{"compound": "LaAsO4 (lanthanum arsenate)", "space_group": "Cmc21", "method": "DFT-PBE", "V/N [Å³/atom]": 12.9}
{"compound": "GeSi3", "space_group": "P-4m2", "system": "(100)-plane biaxial strain: +1.5%", "method": "DFT (r2SCAN)", "V/N [Å³/atom]": 21.2}
{"compound": "MgCd4O5", "space_group": "Cm", "system": "5 GPa", "method": "DFT-PBEsol", "V/N [Å³/atom]": 14.5}
{"compound": "MgCdZn2O4", "space_group": "P3m1", "system": "P3m1-ordered, unlike-pair fraction 20%", "method": "DFT-PBE", "V/N [Å³/atom]": 13.4}
{"compound": "Co2PI", "space_group": "P-6m2", "system": "10 GPa", "method": "SevenNet-0 (machine-learned potential)", "V/N [Å³/atom]": 15.4}
{"compound": "TiMo7", "space_group": "C2/m", "system": "-2% [001] uniaxial strain", "method": "PET-OMAD-S (machine-learned potential)", "V/N [Å³/atom]": 15.2}
{"compound": "Cd3MgZnSeTe4", "space_group": "C222", "method": "DFT-PBE", "V/N [Å³/atom]": 33.2}
{"compound": "rhombohedral potassium niobate", "space_group": "R3m", "method": "DFT-PBE", "V/N [Å³/atom]": 13.4, "expt.": "KNbO3 (P4mm): volume = 12.98 Å³/atom (diffraction)"}
{"compound": "CdZnSeTe", "space_group": "R3m", "method": "DFT (LDA)", "V/N [Å³/atom]": 27.5}
{"compound": "Au (gold)", "space_group": "C2/m", "method": "DFT-PBE", "V/N [Å³/atom]": 18.1, "expt.": "Au (Fm-3m): volume = 16.96 Å³/atom (diffraction)"}
{"compound": "Hf3Zr2O10", "space_group": "R-3m", "system": "(10-10)-plane biaxial strain: +3%", "method": "DFT-PBEsol", "V/N [Å³/atom]": 11.0}
{"compound": "SiGe", "space_group": "Imm2", "system": "-2% biaxial strain in the (001) plane", "method": "SevenNet-0 (machine-learned potential)", "V/N [Å³/atom]": 21.6}
{"compound": "NiCu7", "space_group": "Fm-3m", "system": "(001)-plane biaxial strain: +1%", "method": "GFN1-xTB (tight binding)", "V/N [Å³/atom]": 13.7}
{"compound": "Ta4MoC5", "space_group": "C2/m", "method": "PET-OMAD-S (machine-learned potential)", "V/N [Å³/atom]": 10.8}
{"compound": "skutterudite-type NiSb3", "method": "DFT-PBE", "V/N [Å³/atom]": 25.2}
{"compound": "CuInAsCl", "space_group": "I212121", "method": "PET-MAD-S 1.6 (machine-learned potential)", "V/N [Å³/atom]": 24.4}